First-principles data

Measurements on Au2Tm (I4/mmm) find a volume of 19.69 Å³/atom (diffraction).
Task: estimate the PBE result for Au2Tm in No. 139.
Answer: volume 20.5 Å³/atom

Task: estimate the PBE0 result for lanthanum calcium oxyborate in No. 8.
Answer: computed least direct gap 6.75 eV

Task: estimate the MACE-MPA-0 (a learned potential that was trained on PBE), at its own relaxed structure and not DFT's result for C14 YOs2 in P63/mmc.
Answer: volume 18.2 Å³/atom

Measurements on Ca3Fe2Si3O12 (Ia-3d) find a shear modulus of 90 GPa (andradite, garnet, single crystal, 298 K, 96 mol% andradite), a C11 of 289 GPa (andradite, garnet, single crystal, 298 K, 96 mol% andradite) and a C12 of 92 GPa (andradite, garnet, single crystal, 298 K, 96 mol% andradite).
Q: What does r²SCAN give for Ca3Fe2Si3O12 in Ia-3d?
A: The isotropic shear modulus is 87.4 GPa, the isotropic Young's modulus is 221 GPa, the isotropic Poisson's ratio is 0.262, the elastic constant C11 is 283 GPa, the elastic constant C12 is 90.6 GPa and the elastic constant C13 is 90.6 GPa.

Measurements on PbSe (Fm-3m) find a band gap of 0.26 eV (NaCl type, at L).
Q: What does evGW0 give for rock-salt lead selenide in No. 225 (lattice parameters and atomic positions from r2SCAN+rVV10)?
A: The computed band gap is 0.93 eV.

Task: estimate the PBE+D3 result for tetragonal sodium thioantimonate (remark: the highest of several in any direction).
Answer: LO phonon at Γ 389 cm⁻¹

Q: What does LDA give for CaCu5-type lanthanum pentanickel?
A: The magnetic moment is 0.05 μB/atom.

Task: estimate the LC-ωPBE result for Bi3O4Cl in No. 15 (structure from r2SCAN relaxation).
Answer: computed least direct gap 8.45 eV

Experimentally, SbI3 (R-3) has a volume of 42.20 Å³/atom (diffraction).
Q: What does RPBE give for rhombohedral antimony triiodide (remark: it relaxed far from the starting structure)?
A: The volume is 77.2 Å³/atom.

When NbTbBa2O6 (I4/m) is measured, the volume is 15.19 Å³/atom (diffraction).
Q: What does revPBE give for NbTbBa2O6 in No. 87?
A: The volume is 15.8 Å³/atom.

In experiments on SrSe (Fm-3m), the bulk modulus is 45 GPa.
Task: estimate the rev-vdW-DF2 result for rock-salt strontium selenide.
Answer: bulk modulus 44 GPa

Q: What does revPBE+D3 give for calomel (mercurous chloride) (remark: the highest polar mode's)?
A: The TO phonon at Γ is 217 cm⁻¹.